{"compound": "GeMg4SeTe4", "space_group": "I4/mmm", "system": "at 4 GPa", "method": "PBEsol0", "computed energy band gap [eV]": 1.7}
{"compound": "Hg3BeSe2Te2", "space_group": "R3m", "method": "HSE12", "remark": "doubtful", "computed energy band gap [eV]": 0.3}
{"compound": "rock-salt HfN", "space_group": "Fm-3m", "system": "+2.4% uniaxial strain along [111]", "method": "HISS+SOC", "computed energy band gap [eV]": 0.0, "lab value": "unstrained HfN (Fm-3m): band gap = 0 eV (a metal, no gap)"}
{"compound": "orthorhombic CsPbBr₃", "system": "uniaxial strain ε = -0.8% along [001]", "method": "HISS", "computed energy band gap [eV]": 4.0}
{"compound": "Mg2SiTeSe3", "space_group": "Cm", "method": "hybrid DFT (HSE06)", "computed energy band gap [eV]": 3.3}
{"compound": "Ta2WN3", "space_group": "P-62c", "method": "HSE03+SOC", "computed energy band gap [eV]": 0.0}
{"compound": "NbRu₇", "space_group": "P6̄m2", "method": "optB86b-vdW", "computed energy band gap [eV]": 0.0}
{"compound": "MnGaSn", "space_group": "I4mm", "method": "HISS", "computed energy band gap [eV]": 0.0}
{"compound": "CuAl2", "space_group": "Cmmm", "method": "WC", "computed energy band gap [eV]": 0.0, "lab value": "CuAl2 (CuAl2 type, I4/mcm): band gap = 0 eV (a metal, no gap)"}
{"compound": "LaCoNiAs₂", "space_group": "I4̄m2", "system": "uniaxially strained by -3% along [001], zero transverse strain", "method": "hybrid DFT (HSE06)", "computed energy band gap [eV]": 0.0}
{"compound": "SiSe₂", "space_group": "P3̄m1", "method": "HSE06+D3", "computed energy band gap [eV]": 1.1, "lab value": "SiSe2 (phase not stated): band gap = 2.4 eV"}
{"compound": "Rb₃Li₂I₅", "space_group": "Immm", "method": "DFT-LDA", "computed energy band gap [eV]": 3.2}
{"compound": "TaRuBi", "space_group": "F4̄3m", "method": "HSE03", "computed energy band gap [eV]": 1.1}
{"compound": "Ba₂IrCu", "space_group": "R3m", "system": "at a pressure of 1 GPa", "method": "HSE03+SOC", "computed energy band gap [eV]": 0.0}
{"compound": "CaO₂", "space_group": "C2/c", "method": "evGW@r2SCAN", "computed energy band gap [eV]": 7.4}
{"compound": "Ge₅Si", "space_group": "P3̄m1", "method": "hybrid DFT (HSE06)", "computed energy band gap [eV]": 0.6}